Simulation summary

3C-silver was studied in revTPSS, where its lattice constant a equals 4.051 Å. Experiment gives it a = 4.08 Å.

defect chalcopyrite cadmium indium telluride was studied in MS2, where its lattice constant a equals 6.296 Å and its lattice constant c equals 12.499 Å. In experiments on it, a = 6.19 Å.

B20 manganese monosilicide was studied in HSE06+D3, where its lattice constant a equals 4.623 Å. Experimentally, MnSi (P213) has a = 4.558 Å (cubic B20, X-ray diffraction).

Within r2SCAN+rVV10, EuPd2Si2 (I4/mmm, tetragonal) is found to have a lattice constant a of 4.206 Å and a lattice constant c of 9.931 Å. Experimentally, it has a = 4.16 Å (50 K).

Within PBE, Tl2TeBr6 (P4/mnc) is found to have a lattice constant a of 7.590 Å and a lattice constant c of 11.299 Å. Experimentally, Tl2TeBr6 (P4/mnc) has a = 7.468, c = 10.682 Å (diffraction).

K3Cr2P3S12 (P21/c, monoclinic) was studied in revPBE (remark: it relaxed far from the starting structure), where its lattice constant a equals 10.470 Å, its lattice constant b equals 13.322 Å, its lattice constant c equals 19.825 Å and its cell angle β equals 113.30 degrees.

Ba3Ho2P4S16 (Pbcn, orthorhombic) was studied in r2SCAN+rVV10, where its lattice constant a equals 19.078 Å, its lattice constant b equals 10.231 Å and its lattice constant c equals 12.578 Å. In the lab, it shows a = 19.088, b = 10.248, c = 12.565 Å (293 K, diffraction, on the paper's own axes).

Within OFR2, fcc aluminum is found to have a lattice constant a of 3.991 Å. Measurements on it find a = 4.05 Å.

Within vdW-DF-cx, tolbachite (copper(II) chloride) is found to have a lattice constant a of 6.814 Å, a lattice constant b of 3.282 Å, a lattice constant c of 6.679 Å and a cell angle β of 120.16 degrees. In the lab, it shows a = 6.897, b = 3.296, c = 6.816 Å (monoclinic layered, 293 K, x-ray powder diffraction, on the paper's own axes).

rocksalt potassium bromide was studied in r2SCAN, where its lattice constant a equals 6.603 Å. Experimentally, it has a = 6.599 Å (rock salt).

Within r2SCAN-L, Mg2Pb (Fm-3m) is found to have a lattice constant a of 6.828 Å. When it is measured, a = 6.836 Å (antifluorite, 298 K).

Na6Si3OS8 (P21/c, monoclinic) was studied in revPBE, where its lattice constant a equals 7.008 Å, its lattice constant b equals 14.786 Å, its lattice constant c equals 17.957 Å and its cell angle β equals 110.63 degrees.

Within optB88-vdW, half-Heusler MnIrSn is found to have a lattice constant a of 6.141 Å. Experimentally, it has a = 6.182 Å (diffraction).

Within LDA, NiSO4·H2O (C2/c, monoclinic) is found to have a lattice constant a of 6.571 Å, a lattice constant b of 7.566 Å, a lattice constant c of 7.242 Å and a cell angle β of 117.45 degrees. In the lab, it shows a = 6.829, b = 7.605, c = 7.463 Å (monoclinic kieserite type (alpha), single crystal, 293 K, C2/c setting, single-crystal XRD, on the paper's own axes).

Within r2SCAN, KV2O4(IO3)3 (Ima2, orthorhombic) is found to have a lattice constant a of 13.795 Å, a lattice constant b of 10.260 Å and a lattice constant c of 8.103 Å. In the lab, it shows a = 14.136, b = 10.201, c = 8.064 Å (293 K, diffraction, on the paper's own axes).

VCo3 (P63/mmc) was studied in r2SCAN0, where its lattice constant a equals 5.233 Å and its lattice constant c equals 12.946 Å. Experimentally, it has a = 5.032, c = 12.27 Å (diffraction).